HfSn3S3Se5 (space group P3m1, #156), +0.5% uniaxial strain along [11-20] by HSE06+D3(BJ) -> calculated lowest direct band-gap energy E_dir 1.492 eV, strain energy per atom 0.217 meV atom⁻¹, uniaxial stress (tension positive) 0.594 GPa
magnesium tin nitride (space group Cm, #8), on the lattice of MgGeN2 by HSE06 -> calculated E_g 2.3 eV [measured: unstrained MgSnN2 (alloy, Fm-3m): band gap = 2.3 eV]
Al2B3As3Sb2 (space group Imm2, #44) by LDA -> DOS near E_F (about ±0.2 eV) 0.104 states/eV per atom
ZrW2SSe5 (space group P3m1, #156) by r²SCAN+rVV10 -> DOS near E_F (about ±0.2 eV) 0.316 states/eV per atom
molybdenum borocarbide (space group Amm2, #38) by HSE06 -> DOS near E_F (about ±0.2 eV) 0.374 states/eV per atom, mean Fermi speed 7.362 10⁵ m/s, G_VRH 150.4 GPa, Hill Young's modulus E_H 395.2 GPa, Voigt-Reuss-Hill Poisson ratio ν_VRH 0.314, polycrystalline longitudinal sound velocity 7.838 km s⁻¹ [measured: Mo2BC (orthorhombic, Cmcm): Young's modulus = 460 GPa]
YGaAl2 (space group P4/mmm) by HSE06 -> DOS near E_F (about ±0.2 eV) 0.346 states/eV per atom, G_VRH 58.15 GPa, Hill Young's modulus E_H 139.0 GPa, second-order elastic constant C11 162.3 GPa, second-order elastic constant C12 41.51 GPa, second-order elastic constant C13 33.55 GPa
CsCl-type iron monoaluminide by AM05 -> net spin moment 0.3 μ_B/atom
ordered Cd0.8Zn0.2Se (space group R-3m, #166) by MACE-MPA-0 (machine-learned potential) -> E_form -0.5 eV atom⁻¹
V2PdCuS4 (vanadium palladium copper sulfide) (space group P-3m1, #164) by PET-MAD-S 1.6 (machine-learned potential) -> E_form -0.8 eV atom⁻¹
HfSn4S6Se4 (space group P3m1, #156), +1.5% biaxial strain in the (0001) plane by DSH -> calculated lowest direct band-gap energy E_dir 1.845 eV
lithium hafnium chloride (space group R-3, #148) by LDA -> E_form -2.1 eV atom⁻¹
La2Hf2O7 (space group C2/m) by OFR2 -> CBM effective mass 0.52 m_0
Ruddlesden-Popper barium orthostannate, +1.6% biaxial strain in the (001) plane, other dimensions held by PET-OMat-S (machine-learned potential) -> strain energy per atom 5.567 meV atom⁻¹, ⟨σ_∥⟩ (tension positive) 3.154 GPa
Cs2SeI4 (space group I4/mmm, #139), -3% biaxial strain in the (001) plane by HSE06 -> calculated E_g 2.3 eV
K3Ga3S3Te2Se (space group P31m) by r²SCAN (remark: doubtful: it includes the strain energy of another functional's geometry) -> E_form -0.2 eV atom⁻¹
La-Rh-Ga compound LaRhGa6 (space group P4/mmm, #123) by PET-OMAD-S (machine-learned potential) (remark: without LO-TO splitting) -> highest Γ-point phonon frequency 248 1/cm
Au3InSb (gold indium antimonide) (space group P-6m2, #187) by PBEsol -> E_form 0.0 eV atom⁻¹
hexagonal Mn3Ge, -0.75% uniaxial strain along [0001] by MACE-MPA-0 (machine-learned potential) (remark: without LO-TO splitting) -> highest Γ-point phonon frequency 225 1/cm
CdMg2Se2Te (space group Cmc21, #36) by r²SCAN -> calculated E_g 2.5 eV
CrGaS3 (chromium gallium sulfide) (space group Cmc21, #36) by optPBE-vdW (remark: doubtful) -> harmonic average of the effective mass of holes over crystal directions 1.956 m_0
Hf2C (hafnium carbide) (space group Fd-3m, #227) by r²SCAN (remark: without LO-TO splitting) -> highest Γ-point phonon frequency 678 1/cm
L12 Ni3Sn (space group Pm-3m), +1.6% uniaxial strain along [001] by r²SCAN -> atomic volume 13 Å³/atom [measured: unstrained Ni3Sn (Pm-3m): volume = 13.03 Å³/atom (diffraction)]
hcp iron, +0.75% biaxial strain in the (11-20) plane by PBEsol -> lowest zone-centre optic mode frequency (negative when imaginary) 239.5 1/cm
GeSi4C4Sn (space group I-4), +0.75% uniaxial strain along [001] by PBEsol -> lowest zone-centre optic mode frequency (negative when imaginary) 170.2 1/cm, direction-averaged lattice contribution to the thermal conductivity at room temperature 73.67 W/m·K, phonon thermal conductivity perpendicular to the c-axis at room temperature 73.58 W/m·K, c-axis lattice thermal conductivity at room temperature 73.85 W/m·K, κ_l,avg (300 K, no isotope scattering) 81.64 W/m·K
Au2B (gold boride) (space group P63/mmc, #194) by optPBE-vdW -> calculated E_g 0.0 eV
ordered Ba0.5Sr0.5Te (space group P4/mmm, #123), at 3 GPa by r²SCAN -> volumetric change -7.491 %
Heusler Co2MnGa, +1.6% uniaxial strain along [110], other dimensions held by optB86b-vdW -> net spin moment 1.0 μ_B/atom [measured: unstrained Co2MnGa (L21, Fm-3m): saturation moment per atom = 1.01 μB (spontaneous magnetisation at 4.2 or 5 K)]
gadolinium orthogallate (space group R-3c, #167) by r²SCAN -> atomic volume 11 Å³/atom
PdNi5 (space group P-6m2) by EAM (force field) -> lowest zone-centre optic mode frequency (negative when imaginary) 53.10 1/cm
Ca-Zn-Al-Sn compound Ca3ZnAl3Sn2 (space group P-62m, #189) by LDA -> DOS near E_F (about ±0.2 eV) 0.371 states/eV per atom
RhAgTe4 (rhodium silver telluride) (space group P2/m, #10) by r²SCAN+rVV10 -> atomic volume 26 Å³/atom
Al5PAs3Sb (space group R3m) by PET-OMat-S+D3(BJ) (machine-learned potential) -> lowest zone-centre optic mode frequency (negative when imaginary) 41.61 1/cm